Computed values

According to DFT (LDA), Sn4S2Se5Te (P3m1, trigonal) has an average volume per atom of 24.2 A^3/atom.
According to DFT (r2SCAN), scandium arsenide (Sc3As4) (I-43d, cubic) has an average volume per atom of 19.6 A^3/atom.
At the DFT (PBEsol) level, Ag2Ta2Se5S (Cm, monoclinic) (+2% uniaxial strain along [010]) shows an average volume per atom of 20.4 A^3/atom.
At the DFT (r2SCAN) level, barium zirconium niobium oxide (Ba2ZrNbO6) (P4/mmm, tetragonal) shows an average volume per atom of 14.3 A^3/atom.
According to WC, indium bismuth sulfide (InBiS2) (R-3m, rhombohedral) (+1.6% biaxial strain in the (0001) plane) has an average volume per atom of 26.5 A^3/atom.
According to SevenNet-l3i5 (machine-learned potential), ruthenium cobalt nickel silicide (RuCo2Ni2Si10) (R3m, rhombohedral) (+1.2% uniaxial strain along [0001]) has an average volume per atom of 13.4 A^3/atom.
According to SCAN, ScNbO4 (I41/amd) has an average volume per atom of 12.9 A^3/atom.
At the PET-OMat-S (machine-learned potential) level, A15 V3Rh shows an average volume per atom of 13.6 A^3/atom. In experiments on it, the volume is 13.54 Å³/atom (diffraction).
At the DFT (r2SCAN) level, VSiC2 (P3m1) shows an average volume per atom of 10.9 A^3/atom.
At the DFT (PBEsol) level, Ge4Si5C3 (Pm, monoclinic) shows an average volume per atom of 15.9 A^3/atom.
At the DFT (LDA) level, Cd3STe2 (Imm2, orthorhombic) (-1% biaxial strain in the (001) plane) shows an average volume per atom of 29.7 A^3/atom.
According to DFT (PBEsol), Ba5Mg (P-62m) has an average volume per atom of 49.1 A^3/atom.
According to vdW-DF3-opt2, Sc2GeCl2 (R-3m) has an average volume per atom of 21.9 A^3/atom.
At the hybrid DFT (HSE06) level, silver copper aluminum selenide (AgCuAl2Se4) (I-42m, tetragonal) shows an average volume per atom of 23.3 A^3/atom.
According to r2SCAN+rVV10, the V-Cu-In compound VCu6In (P4/mmm, tetragonal) (remark: not the ground state) has an average volume per atom of 13.0 A^3/atom.
At the DFT (r2SCAN) level, the Ta-Al compound TaAl2 (Pnma, orthorhombic) shows an average volume per atom of 16.0 A^3/atom.
According to r2SCAN+D3(BJ)+SOC, SiSb (R3m, rhombohedral) has an average volume per atom of 28.2 A^3/atom.
At the PET-OMat-S (machine-learned potential) level, sulvanite NbCu3Te4 (P-43m, cubic) shows an average volume per atom of 26.7 A^3/atom.
At the DFT (PBEsol) level, Ca2Cu3PdGe2P2 (C2, monoclinic) (+2.4% biaxial strain in the (001) plane) shows an average volume per atom of 16.7 A^3/atom.
According to DFT (r2SCAN), potassium pentaselenide (K2Se5) (C2/m, monoclinic) (at 2 GPa) has an average volume per atom of 26.9 A^3/atom.
At the mBEEF level, Cs2SnCl5Br (I4mm) shows an average volume per atom of 34.3 A^3/atom.
According to PET-OMat-S (machine-learned potential), the Ir-Ni-Cu-Al compound Ir2NiCuAl6 (Amm2, orthorhombic) (at 2.5 GPa) has an average volume per atom of 13.6 A^3/atom.
At the PET-OMAD-S (machine-learned potential) level, rubidium aluminum phosphide (RbAlP) (C2/m, monoclinic) (+0.8% uniaxial strain along [010]) shows an average volume per atom of 25.2 A^3/atom.
According to MACE-MPA-0 (machine-learned potential), the Mg-Co-In compound MgCo2In (P4/mmm, tetragonal) has an average volume per atom of 14.7 A^3/atom.
According to PET-OMat-S (machine-learned potential), the Ba-Pt-Cu-Sn compound Ba2Pt3CuSn4 (P-4m2, tetragonal) has an average volume per atom of 24.8 A^3/atom.
At the DFT (r2SCAN) level, barium strontium palladium telluride (Ba3SrPd4Te4) (C2, monoclinic) shows an average volume per atom of 29.0 A^3/atom.
According to PET-OMat-S (machine-learned potential), hafnium zirconium vanadium selenide (HfZrVSe6) (P3m1, trigonal) has an average volume per atom of 24.5 A^3/atom.
At the SevenNet-0 (machine-learned potential) level, Mg2GeS4 (Fd-3m, cubic) shows an average volume per atom of 20.0 A^3/atom.
According to DFT (r2SCAN), Fe4CoAl2 (R-3m) (at 6 GPa) (remark: doubtful) has an average volume per atom of 11.5 A^3/atom.
At the DFT (PBEsol) level, Ba2ZnMoO6 (Fm-3m) shows an average volume per atom of 13.1 A^3/atom.
According to DFT (r2SCAN), the Hf-Ti-Au-Zn compound HfTiAu8Zn6 (Cmmm, orthorhombic) (+1.2% uniaxial strain along [100]) has an average volume per atom of 16.3 A^3/atom.
According to MACE-MPA-0 (machine-learned potential), α-scandium has an average volume per atom of 24.3 A^3/atom. In the lab, Sc (P63/mmc) shows a volume of 24.81 Å³/atom (diffraction).